{"formula": "ZrIr2Li", "sg": "P4/mmm", "case": "on the lattice of ZrIr2Zn", "xc": "GGA-PBEsol", "out-of-plane (c-axis) ρλ product [10⁻¹⁶ Ω m²]": 21.82}
{"formula": "Au2Pt4CdMg5", "sg": "I4/mmm", "case": "under 10 GPa pressure", "xc": "r²SCAN", "relative volume variation [%]": -6.726}
{"formula": "Ga3B2Bi5", "sg": "I-4m2", "xc": "PET-OMAD-S (machine-learned potential)", "lowest zone-center optical phonon frequency (negative if imaginary) [cm⁻¹]": 27.44}
{"formula": "Pd8NbHf3", "sg": "Immm", "xc": "LDA", "density of states N(E) averaged over approximately EF ± 0.4 eV [states/eV per atom]": 0.530}
{"formula": "D022 niobium trialuminide", "sg": "I4/mmm", "case": "-0.8% equibiaxial strain in (110)", "xc": "LDA", "density of states N(E) averaged over approximately EF ± 0.2 eV [states/eV per atom]": 0.162, "average Fermi velocity [10⁵ m/s]": 2.892}
{"formula": "Cu5Mg", "sg": "P-62m", "xc": "SevenNet-l3i5 (machine-learned potential)", "elastic stiffness c44 [GPa]": 40.16, "Poisson's ratio (Voigt–Reuss–Hill average)": 0.365, "longitudinal sound velocity vl (polycrystalline) [km/s]": 4.600, "aggregate shear-wave velocity VS [km/s]": 2.122, "elastic Debye temperature θD [K]": 304.5}
{"formula": "NbSi2 (niobium disilicide)", "sg": "Cmcm", "case": "+2.4% equibiaxial strain in (001)", "measured": "unstrained NbSi2 (P6222): volume = 14.60 Å³/atom (diffraction)", "xc": "GGA-PBEsol", "cell volume per atom [Å³ per atom]": 15.2}
{"formula": "TiNbTa2N4", "sg": "Pmm2", "xc": "HSEsol", "calculated band gap [eV]": 0.00}